Computed values

Within GW (G₀W₀@PBE), GaAl2PAs2 in P3m1 is found to have a calculated smallest direct gap of 2.028 eV.
Within DFT-LDA, GaAl2N3 in C222 is found to have a calculated smallest direct gap of 3.334 eV. In experiments on GaAl2N3 (alloy, P63mc), the band gap is 4.87 eV (film, optical transmittance and reflectance).
phosgenite-type Pb2CO3Br2 was studied in LAK, where its calculated smallest direct gap equals 3.470 eV.
Mg3ZnS4 in Pm-3m (-2.25% biaxial strain in the (001) plane, other dimensions held) was studied in RPBE, where its calculated smallest direct gap equals 0.424 eV.
Within r2SCAN+rVV10, GeSc2Se2Te2 in I-4m2 is found to have a calculated smallest direct gap of 0.497 eV.
Within DFT (PBEsol), InAl2Sb3 in P3m1 is found to have a calculated smallest direct gap of 0.442 eV.
Within r2SCAN meta-GGA, SnSi4C5 in I-4m2 (+1.5% biaxial strain in the (001) plane, other dimensions held) is found to have a calculated smallest direct gap of 1.555 eV.
Within GW (G₀W₀@PBE), wurtzite AlN in P63mc (-1.5% uniaxial strain along [11-20]) is found to have a calculated smallest direct gap of 5.618 eV. As measured, unstrained AlN (wurtzite, P63mc) has a band gap of 6.2 eV (300 K, direct).
SnGeSe2 in Cmc21 (+1.6% biaxial strain in the (100) plane) was studied in HSE06@PBE, where its calculated smallest direct gap equals 0.489 eV.
GeSi3O8 in C2 (-1.6% biaxial strain in the (100) plane) was studied in HSE06@PBE, where its calculated smallest direct gap equals 6.752 eV.
Ge5Si3 in P3m1 was studied in DFT (PBE), where its calculated smallest direct gap equals 0.229 eV.
Within HSE06 hybrid DFT, a sheet of Sc2SeTe2 (+3% uniaxial strain in its plane, at right angles to a shortest lattice vector) is found to have a calculated smallest direct gap of 1.896 eV.
Within HSE06@PBE, paraelectric LiNbO3 in R-3c (-4.5% biaxial strain in the (0001) plane) is found to have a calculated smallest direct gap of 4.686 eV. When unstrained LiNbO3 (R3c) is measured, the smallest direct gap is 3.9 eV (single crystal, 298 K, direct transition).
Within B3LYP, GeSi2O6 in C2/c (on the lattice of SnSi2O6) is found to have a calculated smallest direct gap of 5.084 eV.
BiCl3 in Pm-3m (+1% biaxial strain in the (001) plane) was studied in DFT (PBE), where its calculated smallest direct gap equals 1.274 eV.
BN in P-6m2 (started as P-6m2) was studied in rev-vdW-DF2, where its calculated smallest direct gap equals 4.408 eV. In experiments on BN (hexagonal (layered), P63/mmc), the smallest direct gap is 6.42 eV (film, 300 K, photocurrent excitation spectroscopy).